First-principles data

Rb(H2SeO3)(HSeO3) in P212121
functional: revPBE
formation energy: -0.94 eV per atom

CsGdHgSe3 in Cmcm, #63
functional: PBE0
formation energy: -1.42 eV per atom

MnGeAs2 in I-42d, #122
functional: r2SCAN0
formation energy: -0.29 eV per atom

LuCo3 in R-3m, #166
functional: r2SCAN+rVV10
formation energy: -0.16 eV per atom

spinel ZnCo2O4
functional: GGA-PBE
formation energy: -1.20 eV per atom

half-Heusler MnNiSb in F-43m
functional: GGA-PBEsol
formation energy: -0.14 eV per atom

B2 RuGa
functional: revPBE+D3
formation energy: -0.37 eV per atom
measured: formation enthalpy = -70.8 kJ/mol (powder, high-temperature direct synthesis calorimetry)

cubic perovskite RbMnF3
functional: PBE0
formation energy: -2.96 eV per atom

defect chalcopyrite HgIn2Te4 in I-4, #82
functional: GGA-PBE
formation energy: -0.30 eV per atom

alpha-InCl in P213, #198
functional: HSEsol
formation energy: -0.84 eV per atom
measured: formation enthalpy = -186.3 kJ/mol (298 K)

Ba2In2Se5 in Pbca, #61
functional: LDA
formation energy: -1.27 eV per atom

BN in F-43m
functional: r2SCAN+D4
formation energy: -1.37 eV per atom
measured: formation enthalpy = -266.1 kJ/mol (cubic (c-BN), 298 K)

alpha-MoSi2
functional: r2SCAN+rVV10
formation energy: -0.50 eV per atom
measured: formation enthalpy = -131.8 kJ/mol (tetragonal, 298 K)

Ni2TiIn in Fm-3m, #225
functional: B3LYP
formation energy: -0.35 eV per atom
measured: formation enthalpy = -114 kJ/mol (298 K, direct reaction calorimetry)

ZnWO4 in P2/c
functional: RPBE
remark: it relaxed far from the starting structure
formation energy: -1.79 eV per atom
measured: formation enthalpy = -1235 kJ/mol, or -2.134 eV/atom (298 K)

CrB-type NbB
functional: RPBE
formation energy: -0.79 eV per atom

Er3Al5O12 in Ia-3d, #230
functional: LDA
formation energy: -3.68 eV per atom

BiO(IO3) in Pca21, #29
functional: r²SCAN
formation energy: -0.79 eV per atom

A15 Cr3Ga
functional: r2SCANh
formation energy: -0.06 eV per atom
measured: formation enthalpy = -47.1 kJ/mol (give or take 0.019, by high-temperature direct synthesis calorimetry)

LiSn2As2 in R-3m
functional: revPBE
formation energy: -0.22 eV per atom

Pd2HfIn in Fm-3m
functional: GGA-PBEsol
formation energy: -0.71 eV per atom

Nb5Si3 in I4/mcm, #140
functional: r2SCAN+D3
formation energy: -0.77 eV per atom
measured: formation enthalpy = -486 kJ/mol (298 K)

Sc5Ge3 in P63/mcm
functional: r²SCAN
formation energy: -0.92 eV per atom

rhombohedral Cs4PbBr6
functional: LAK
formation energy: -1.81 eV per atom

δ-NaAsSe2
functional: HSEsol
formation energy: -0.60 eV per atom

Pb4V2O4(Se2O5)(SeO3)4 in Fdd2, #43
functional: r2SCAN0
formation energy: -1.32 eV per atom

rock-salt HfN in Fm-3m
functional: RPBE
formation energy: -1.46 eV per atom
measured: formation enthalpy = -88.2 kcal/mol (B1, 298 K)

α-BeH2 in Ibam
functional: AM05
formation energy: 0.02 eV per atom
measured: BeH2 (phase not stated): formation enthalpy = -4.6 kcal/mol (298.15 K)

Pb3O4 in P42/mbc, #135
functional: PBE+D3
formation energy: -1.05 eV per atom
measured: formation enthalpy = -172.4 kcal/mol (291 K)

TbScO3 in Pnma
functional: MS2
formation energy: -3.66 eV per atom

CsCl-type ZrCo
functional: BLYP
formation energy: -0.35 eV per atom
measured: formation enthalpy = -71.6 kJ/mol (298 K, direct synthesis calorimetry)

calcite-type VBO3 in R-3c
functional: r2SCAN+D3
formation energy: -2.65 eV per atom